Computed values

Crystal	Space group	System	Theory	Remark	Result	observed
AlB2-type HfB₂	P6/mmm	under uniaxial strain of -1.6% in the [0001] direction	SCAN	-	mean atomic volume 9.7 Å³ per atom	unstrained HfB2 (P6/mmm): volume 9.90 Å³/atom (diffraction)
Al₂Ta₃Ti₃C₄	P-3m1	-	DFT-LDA	-	D(E) averaged from about 0.4 eV below to about 0.4 eV above EF 0.313 states/eV per atom	-
AlAuNa₂Cl₆	P4/mmm	-	PET-MAD-S 1.6 (machine-learned potential)	-	frequency of the lowest Γ-point optical mode (negative values denote imaginary frequencies) -169.9 cm^-1	-
YAlN2	I41/amd	-	GGA-PBEsol	-	heat of formation -1.36 eV/atom	-
L10 NiCu	P4/mmm	-	PET-MAD-S 1.6 (machine-learned potential)	-	frequency of the lowest Γ-point optical mode (negative values denote imaginary frequencies) 210.6 cm^-1	-
Ag2WO4	Fd-3m	-	r²SCAN	doubtful: it includes the strain energy of another functional's geometry	heat of formation -1.39 eV/atom	Ag2WO4 (phase not stated): formation enthalpy -1.37 eV/atom (298 K)
SnPb₂I₆	P-3m1	+3% biaxial strain parallel to (0001)	rVV10	without LO-TO splitting	highest phonon wavenumber at q = 0 (without LO–TO splitting) 127 cm^-1	-
W₂ThLaB₈	Amm2	-0.75% biaxial strain parallel to (001)	DFT-LDA	-	D(E) averaged from about 0.4 eV below to about 0.4 eV above EF 0.242 states/eV per atom	-
Pt	-	-	DFT-LDA	-	D(E) averaged from about 0.2 eV below to about 0.2 eV above EF 1.762 states/eV per atom; average vF 4.394 10⁵ m/s	-
ScAuBr₄	C2/m	-	PBE+D3(BJ)	-	a 12.54 angstrom; unit-cell edge length b 3.889 angstrom; cell parameter along the c axis 7.247 angstrom; density 5.306 g/cm^3; mean nearest-neighbour distance 2.682 angstrom; lattice parameter β (conventional cell) 96.24 degrees	-
ordered Sn₀.₃Ge₀.₆Si₀.₁	R3m	-	TPSS	doubtful: it includes the strain energy of another functional's geometry	heat of formation 0.07 eV/atom	-
CdSiS₃	-	2D form	rev-vdW-DF2	doubtful	E_vac − EF 5.17 eV	-